{"formula": "CoFe", "sg": "Cmmm, no. 65", "case": "(010) face, 8.0 Å thick", "xc": "PBE", "electronic density of states near the Fermi level (within about 0.2 eV) [states/eV per atom]": 1.054, "spin polarization near EF [%]": -69.89, "largest on-site spin moment [μB]": 2.750}
{"formula": "K2PtCl6-type Rb2WCl6", "case": "(111) face, 5.7 Å thick", "xc": "PBEsol", "vacuum work function [eV]": 3.97}
{"formula": "BaCdSbF", "sg": "P4/nmm, no. 129", "case": "(100) face, 7.0 Å thick", "xc": "PBE", "theoretical Eg [eV]": 0.47}
{"formula": "CuInSe2", "sg": "P-4m2", "case": "neutral O interstitial, 32-atom cell, from the pure elements", "xc": "LDA", "remark": "doubtful: it includes the strain energy of another functional's geometry", "defect formation enthalpy ΔHf [eV]": -0.69}
{"formula": "tetragonal molybdenum digermanide", "case": "(001) face, 8.2 Å thick", "xc": "PBE+rVV10L", "electronic density of states near the Fermi level (within about 0.2 eV) [states/eV per atom]": 0.696}
{"formula": "NaYAsBr", "sg": "R3m", "case": "(11-20) surface, 8.2 Å film", "xc": "r²SCAN+rVV10", "remark": "doubtful: it includes the strain energy of another functional's geometry", "surface formation energy [J/m²]": 0.84}
{"formula": "Li3SbTe4", "sg": "P-43m, no. 215", "case": "phosphorus on the tellurium site, site fraction 1/16", "xc": "PBEsol", "net spin magnetic moment per cell [μB]": 1, "largest on-site spin moment [μB]": 0.213}
{"formula": "Mg3Se2S", "sg": "Cmc21", "xc": "PBEsol", "D_calc [g/cm³]": 2.926, "avg. NN distance rNN [angstrom]": 2.488, "unit cell dimension a [angstrom]": 12.47, "b-axis lattice constant [angstrom]": 7.192, "c [angstrom]": 6.653, "mean separation ⟨d⟩ between selenium and its 4 closest neighbors [angstrom]": 2.569}
{"formula": "Co", "case": "(0001) film, about 14 Å thick, with Pd for the outermost Co", "xc": "PBE", "magnetic moment [Bohr magnetons per atom]": 1.25}
{"formula": "LiCoF4", "sg": "P21/c, no. 14", "case": "(010) face, 4.8 Å thick", "xc": "WC", "remark": "not the ground state", "largest on-site spin moment [μB]": 3.030}
{"formula": "ordered ScSbS1.5Te1.5", "sg": "Cm, no. 8", "case": "ultrathin sheet, 2-layer slab", "xc": "PBE+D3(BJ)", "remark": "doubtful", "valence band maximum below the vacuum level [eV]": 4.81}
{"formula": "silver aluminium telluride", "sg": "R-3m, no. 166", "case": "neutral lithium interstitial, 28-atom host supercell, chemical potentials taken from the elemental phases", "xc": "PET-OMat-S (machine-learned potential)", "defect formation enthalpy ΔHf [eV]": -0.82}
{"formula": "PtOSe", "sg": "P3m1", "xc": "rVV10", "elastic modulus C44 [GPa]": 33.69}
{"formula": "TiSnO4", "case": "(010)-oriented film, film thickness ca. 10 Å, Miller indices {110} in the underlying tetragonal lattice, S substitution at the outermost O positions", "xc": "revPBE", "theoretical Eg [eV]": 0.00}
{"formula": "double perovskite barium yttrium tantalate", "sg": "Fm-3m, no. 225", "xc": "MACE-MPA-0+D3(BJ) (machine-learned potential)", "V/N [Å3/atom]": 15.3}
{"formula": "CdHgSSe", "sg": "R3m", "case": "(11-20) surface, 4.2 Å film", "xc": "HSE06", "theoretical Eg [eV]": 2.46}
{"formula": "BiVP2Br2", "sg": "Pm, no. 6", "case": "neutral bromine-site vacancy (2-fold site), 24-atom host supercell, chemical potentials taken from the elemental phases", "xc": "SevenNet-0 (machine-learned potential)", "remark": "doubtful: it includes the strain energy of another functional's geometry", "defect formation enthalpy ΔHf [eV]": 1.29}
{"formula": "Ti5Al2C3 MAX phase", "xc": "SCAN", "electronic density of states near the Fermi level (within about 0.4 eV) [states/eV per atom]": 0.323}
{"formula": "ordered ZnS0.75Te0.25", "sg": "P3m1, no. 156", "xc": "PBEsol", "theoretical Eg [eV]": 0.21}
{"formula": "MnSe2O6", "sg": "P21/c, no. 14", "case": "antimony on the selenium site, 12.5% Sb substitution", "xc": "WC", "net spin magnetic moment per cell [μB]": 11, "largest on-site spin moment [μB]": 2.674}
{"formula": "ZrSnSi2O8", "sg": "Immm, no. 71", "xc": "r²SCAN+rVV10", "remark": "doubtful: it includes the strain energy of another functional's geometry", "mixing energy relative to SnSiO4 and ZrSiO4 in the Cmmm structure [meV per atom]": 10.68}
{"formula": "α-boron", "sg": "R-3m, no. 166", "xc": "PET-OMAD-S (machine-learned potential)", "V/N [Å3/atom]": 7.2, "expt.": "volume 7.32 Å³/atom (diffraction)"}
{"formula": "zirconium carbosulfide MAX phase", "sg": "P63/mmc, no. 194", "xc": "LDA", "electronic density of states near the Fermi level (within about 0.4 eV) [states/eV per atom]": 0.239}
{"formula": "Ge2SiN4", "sg": "P21/m, no. 11", "case": "neutral silicon antisite on the germanium site (site 2 of 2), 28-site supercell", "xc": "PBE0@PBE", "theoretical maximum gap around the Fermi energy [eV]": 5.259, "theoretical HOMO-LUMO energy gap ΔEHL [eV]": 5.259}
{"formula": "rammelsbergite (nickel diarsenide)", "xc": "PBEsol", "formation energy from the elements [eV atom⁻¹]": -0.30}
{"formula": "LuF3", "sg": "P-3m1", "case": "(11-20) surface, 7.7 Å film", "xc": "PBEsol", "surface formation energy [J/m²]": 0.46}
{"formula": "ordered Sc0.5Ga0.5N", "sg": "R-3m, no. 166", "case": "(10-10) face, 5.4 Å thick", "xc": "PBEsol", "surface formation energy [J/m²]": 1.65}
{"formula": "V2CAs", "sg": "P63/mmc, no. 194", "case": "(11-20) face, 7.7 Å thick", "xc": "PBEsol", "electronic density of states near the Fermi level (within about 0.2 eV) [states/eV per atom]": 0.873}
{"formula": "ordered ZnTe0.75Se0.25", "sg": "P-43m, no. 215", "xc": "MACE-MPA-0 (machine-learned potential)", "VRH shear modulus G [GPa]": 21.19, "Hill-averaged Young's modulus [GPa]": 55.34, "elastic modulus C11 [GPa]": 64.83, "elastic modulus C12 [GPa]": 38.95, "elastic modulus C44 [GPa]": 29.49, "νH": 0.306}
{"formula": "CrMo3", "sg": "Fm-3m", "xc": "MACE-MPA-0 (machine-learned potential)", "formation energy from the elements [eV atom⁻¹]": 0.06}
{"formula": "Ag3Li3Ga2", "sg": "P-6m2, no. 187", "case": "indium on the silver site, site fraction 1/9", "xc": "PBE", "electronic density of states near the Fermi level (within about 0.4 eV) [states/eV per atom]": 0.331}
{"formula": "BiSbSeTe2", "sg": "C2/m, no. 12", "case": "ultrathin sheet, 2-layer slab", "xc": "HSE06@PBE", "theoretical direct band gap [eV]": 0.719}